Simulation summary

Calculations on rhombohedral Al2PAs [R3m, No. 160] with PET-OMat-S+D3(BJ) (machine-learned potential) yield a volume of 21.5 Å³ per atom. Calculations on Na2MgHg [P63/mmc] with DFT-LDA yield a formation energy of -0.16 eV per atom. With PET-OMat-S (machine-learned potential), we obtain for NaCl-type LaAs (pressurized to 2 GPa) a volume of 28.8 Å³ per atom. In the lab, LaAs (Fm-3m) at ambient pressure shows a volume of 29.09 Å³/atom (diffraction). Calculations on trigonal Se (-0.8% strain applied along the [11-20] axis) with DFT (PBEsol) yield a calculated band gap of 0.38 eV. In experiments on unstrained Se (P3121), the band gap is 1.8 eV (0 K). With SCAN, we obtain for tetragonal SrMnPb2 [I4/mmm, No. 139] (remark: not the ground state) a net magnetic moment of 1.04 μB per atom. With DFT (PBEsol), we obtain for rhombohedral LiPF6 [R-3, No. 148] a lowest optical phonon at the zone centre (negative if imaginary) of 82.44 cm⁻¹, a mean electronic relative permittivity of 1.923, a long-wavelength refractive index (mean over directions) of 1.387 and a birefringence (extraordinary less ordinary index) of 0.001. Calculations on tetragonal PbGeO2 [P4/nmm, No. 129] with vdW-DF-cx yield a hole mass (harmonic mean over directions) of 1.093 m_e. With hybrid DFT (HSE06), we obtain for rock-salt InN (constrained to the ScN lattice) a calculated band gap of 1.76 eV. Measurements on unstrained InN (P63mc) find a band gap of 0.7 eV (photoluminescence).